Computed values

## Mg3Ir2H6 (space group P-3m1)
DFT-r2SCAN results
volume: 9.2 Å³/atom

## Mo2CuBe3 (space group Cmcm, #63)
DFT-r2SCAN results
net moment: 0.00 μB/atom

## HgI2 (space group Pnma, #62)
HSE06+D3 results
volume: 38.9 Å³/atom
experimental value: HgI2 (P42/nmc): volume 39.67 Å³/atom (200 K, diffraction)

## AlTiO3I (space group R-3, #148)
derived from G₀W₀@r2SCAN results
calculated band gap by G0W0: 3.35 eV